PBEsol gives an ordered Mg0.4Hg0.4Zn0.2Te(010) slab (Cm, No. 8) (d_slab = 9.0 Å) a theoretical VBM–CBM gap of 1.43 eV. r2SCAN predicts that ordered Zn0.5Cd0.5Bi2O6 (Pm, No. 6) has a theoretical VBM–CBM gap of 0.27 eV. vdW-DF-C09 gives an ordered In0.5Ga0.5Se(110) slab (P4/mmm, No. 123) (d_slab = 5.8 Å) a theoretical VBM–CBM gap of 0.00 eV. HSE06@PBE predicts that the (110) surface of zinc-blende GaP (F-43m) (7.7 Å film) has a theoretical VBM–CBM gap of 1.93 eV. When bulk GaP (cubic, F-43m) is measured, the band gap is 2.26 eV (300 K). PBE predicts that the (001) surface of Mn2AlSb (P21) (9.9 Å film) has a theoretical VBM–CBM gap of 0.00 eV. HSE06 predicts that an atomically thin sheet of GeSSe (P3m1, No. 156) (layer count 1) has a theoretical VBM–CBM gap of 0.76 eV. PBE predicts that a (11-20) slab of CaSi2 (~8 Å thick, outermost Ca replaced by Ba) has a theoretical VBM–CBM gap of 0.00 eV. PW91 predicts that the (11-20) surface of Ga2CO (P3m1) (8.3 Å film) has a theoretical VBM–CBM gap of 0.00 eV. r2SCAN gives a (10-10) slab of K2RhF6 (around 10 Å in thickness) a theoretical VBM–CBM gap of 0.41 eV. LDA gives rock-salt AgCl a theoretical VBM–CBM gap of 0.60 eV. In the lab, it shows a band gap of 3.25 eV (0 K, indirect). LDA+SOC predicts that an atomically thin sheet of ReSSe (R3m, No. 160) (thickness of 5 layers) has a theoretical VBM–CBM gap of 0.00 eV. Experiment gives bulk ReSSe (alloy, P-1) an optical gap of 1.39 eV (exciton peak in optical absorption). PBE predicts that the (001) surface of Mn2Fe3 (Immm) (18.8 Å film) (remark: doubtful) has a theoretical VBM–CBM gap of 0.00 eV. optB88-vdW predicts that B2 NiAl (Pm-3m, No. 221) has a theoretical VBM–CBM gap of 0.00 eV. In experiments on it, the band gap is 0 eV (CsCl structure, metallic, no gap). PBEsol gives IrAg (P-6m2, No. 187) a theoretical VBM–CBM gap of 0.00 eV. PBE predicts that an Au3In2Bi(010) slab (C2/m, No. 12) (d_slab = 10.8 Å) has a theoretical VBM–CBM gap of 0.00 eV. PBE gives an atomically thin sheet of BiSb3Se2Te4 a theoretical VBM–CBM gap of 0.69 eV. r2SCAN+D3(BJ) gives Al2InGa3P6 (Cm) a theoretical VBM–CBM gap of 0.87 eV. AM05 gives an ordered W0.5Mo0.5Si2(100) slab (C2/m, No. 12) (d_slab = 15.6 Å) a theoretical VBM–CBM gap of 0.00 eV. HSE06@PBE predicts that AlInGa4Se3S3 (Cm, No. 8) has a theoretical VBM–CBM gap of 1.92 eV. LDA (VWN) gives 2H-WTe2 a theoretical VBM–CBM gap of 0.77 eV. Experimentally, WTe2 (1T', 6-layer polytype) has a band gap of 0.06 eV (quantum spin Hall monolayer on bilayer graphene/6H-SiC, scanning tunneling spectroscopy). PBE+D3(BJ) predicts that CdMgZnO3 (Cm, No. 8) has a theoretical VBM–CBM gap of 0.98 eV. PBE predicts that an ordered Ge0.75Si0.25(11-20) slab (P3m1, No. 156) (d_slab = 9.9 Å, hydrogen termination) has a theoretical VBM–CBM gap of 1.17 eV. r2SCAN predicts that an atomically thin sheet of ZrVSe2Te2 (Pm, No. 6) (thickness of 2 layers) has a theoretical VBM–CBM gap of 0.00 eV. LDA predicts that a TiCrC2(11-20) slab (R-3m, No. 166) (d_slab = 8.8 Å) has a theoretical VBM–CBM gap of 0.00 eV.